Task: estimate the PBEsol result for Pb3GeO8 in R-3 (remark: without LO-TO splitting).
Answer: maximum zone-center phonon frequency (no LO-TO splitting) 622 cm-1

Q: What does r2SCAN give for Cu3Au-type MnNi3?
A: The DOS within ~0.2 eV of EF is 0.482 states/eV per atom, the mean magnitude of the group velocity on the Fermi surface is 4.689 10⁵ m/s, the DOS spin polarization near EF is -24.60 % and the highest spin magnetic moment among all atomic sites is 3.620 μB.
Experiment gives it an ordered moment of 3.2 μB (for Mn, ordered alloy).

Task: estimate the rVV10 result for Ti3Se2 in I4/mmm.
Answer: DOS within ~0.2 eV of EF 0.518 states/eV per atom, Hill shear modulus 37.62 GPa, Young's modulus (Voigt–Reuss–Hill average) 92.85 GPa, C11 179.5 GPa, C12 76.22 GPa and C13 16.48 GPa

Task: estimate the HSE06 result for L10 NiFe (remark: doubtful: it relaxed to a cell whose proportions differ from the given one's by over 8%; without LO-TO splitting).
Answer: maximum zone-center phonon frequency (no LO-TO splitting) 256 cm-1

Q: What does PBEsol give for HgMg4Se2Te3 in R3m (remark: without LO-TO splitting)?
A: The maximum zone-center phonon frequency (no LO-TO splitting) is 290 cm-1.

Q: What does PBEsol give for Be4ZrTi in Immm ((001) in-plane biaxial strain of -0.5%)?
A: The atomic volume is 12.2 Å3/atom.

Q: What does HSE06 give for Cu5Ga in Cmmm ((001) in-plane biaxial strain of +2%) (remark: doubtful)?
A: The energy relative to the unstrained structure is 1.453 meV/atom.

Q: What does PBEsol give for MgCd2Hg2Te5 in Imm2?
A: The E_f is -0.37 eV/atom.

Task: estimate the PBEsol result for Ca2RhGaN in P4/mmm.
Answer: DOS within ~0.2 eV of EF 0.514 states/eV per atom, Hill shear modulus 44.03 GPa, Young's modulus (Voigt–Reuss–Hill average) 112.0 GPa, C11 136.2 GPa, C12 11.08 GPa and C13 54.52 GPa

Task: estimate the r2SCAN result for KCsAl2Si2 in P4mm.
Answer: atomic volume 28.3 Å3/atom

Q: What does PBEsol give for ZrCu3S4 in I-42m?
A: The atomic volume is 18.8 Å3/atom.

Task: estimate the HSE06 result for NbVAu2 in P4/mmm ((110) in-plane biaxial strain of +0.75%) (remark: without LO-TO splitting).
Answer: maximum zone-center phonon frequency (no LO-TO splitting) 204 cm-1

Task: estimate the MS0 result for CaY2InS in P4/mmm (lattice parameters set to CaLa2InS values).
Answer: DOS within ~0.2 eV of EF 0.561 states/eV per atom

Task: estimate the PBEsol result for Ti4AlC2S in P-6m2.
Answer: C33 309.1 GPa, C44 139.2 GPa, ν_VRH 0.181, isotropic aggregate VP 8.755 km/s, transverse sound velocity vt of the polycrystalline aggregate 5.462 km/s and Debye temperature from elastic constants 764.3 K

Task: estimate the HSE06 result for Al3Bi2SbO6 in C2/m.
Answer: DOS within ~0.4 eV of EF 0.115 states/eV per atom, highest Γ-point phonon frequency of the simulation cell 626.8 cm-1 and E_mix (ref. AlBiO2 and AlSbO2, both C2/m) -0.397 meV/atom

Task: estimate the r2SCAN result for Mg2LaZn2 in I4/mmm (biaxially strained by -3% in the (110) plane, cell otherwise fixed).
Answer: DOS within ~0.2 eV of EF 0.797 states/eV per atom, energy relative to the unstrained structure 17.40 meV/atom and average in-plane normal stress (+ tensile, − compressive) -4.305 GPa

Q: What does HSE06 give for HfZrVN2 in R3m?
A: The calculated bandgap is 0.00 eV.

Q: What does MACE-MPA-0+D3(BJ) (machine-learned potential) give for ZrTiHfS6 in Cm?
A: The min. optical phonon freq. at Γ (imag. as negative) is 48.70 cm-1.

Q: What does PET-OMat-S+D3(BJ) (machine-learned potential) give for zircon-type ZrSiO4 ((110) in-plane biaxial strain of +2%)?
A: The atomic volume is 11.2 Å3/atom.
In experiments on unstrained ZrSiO4 (I41/amd), the volume is 10.95 Å³/atom (diffraction).

Task: estimate the PET-MAD-S 1.6+D3(BJ) (machine-learned potential) result for Hf2S4Br3Cl in P1.
Answer: Hill shear modulus 14.87 GPa, Young's modulus (Voigt–Reuss–Hill average) 36.68 GPa, highest Γ-point phonon frequency of the simulation cell 535.8 cm-1, E_mix (ref. HfS2Br2 and HfS2Cl2, both P-1) 1.502 meV/atom and ν_VRH 0.233

Q: What does LDA give for RbCdP in P-6m2?
A: The E_f is -0.38 eV/atom.

Q: What does HSE06+D3(BJ) give for SnPtS3Se in Cm?
A: The calculated smallest direct gap is 1.923 eV, the hole conductivity effective mass (directional harmonic mean) is 0.391 mₑ, the Hill shear modulus is 30.63 GPa, the Young's modulus (Voigt–Reuss–Hill average) is 75.87 GPa and the ν_VRH is 0.238.

Q: What does optB88-vdW give for In2AlBi3 in Cm?
A: The DOS within ~0.2 eV of EF is 0.457 states/eV per atom.

Task: estimate the HSE06 result for SrPdCuGe2 in I-4m2.
Answer: DOS within ~0.2 eV of EF 0.359 states/eV per atom, Hill shear modulus 35.32 GPa, Young's modulus (Voigt–Reuss–Hill average) 92.53 GPa, C11 143.8 GPa, C12 30.56 GPa and C13 64.28 GPa